formula	space group	system	method	remark	computed bandgap energy [eV]	lab value
beta-ZrSi(0 1 0) surface	Cmcm	10.0-Å-thick slab	DFT-PBE	-	0.0	bulk ZrSi (B27, Pnma): band gap 0 eV (metallic, no gap)
AuFeSe2	R3m	-	DFT-PBE	-	0.0	-
SnSiS4	I-4	-	revPBE	-	2.1	-
Cs2ClBr	R-3m	(10-10) surface, 8.9 Å film	HSE06@PBE	-	4.3	-
Si2GeSn	R3m	-	revPBE	doubtful: the gap is so narrow that the bands may be crossed or inverted	0.1	-
CaSb2	-	(010)-cut slab, ca. 9 Å thick, outermost calcium exchanged for europium	HSE03	-	0.0	-
Si3Ge2Sn(1 0 0) surface	Imm2	d_slab = 8.1 Å, hydrogen termination	DFT-HSE06	-	1.6	-
WMoS4	C2/m	two-dimensional crystal, layer number N = 1	HSE06@PBE	-	2.4	WMoS4 (alloy, P63/mmc): optical gap 1.87 eV (1 layer, reflectance contrast at room temperature)
InS	P63/mmc	two-dimensional crystal, layer number N = 1	HSE06@PBE	-	2.7	bulk InS (Pnnm): band gap 1.9 eV (single crystal, 300 K, optical measurements)
WMoTe4	Pm	two-dimensional crystal, layer number N = 1	optB88-vdW	-	0.0	-
defect stannite ZnIn2Se4	-	-	HSE06@PBE	-	1.7	ZnIn2Se4 (I-42m): band gap 1.82 eV (film, 293 K, optical absorption)
TiCl4	P2/c	-	rSCAN	-	2.8	-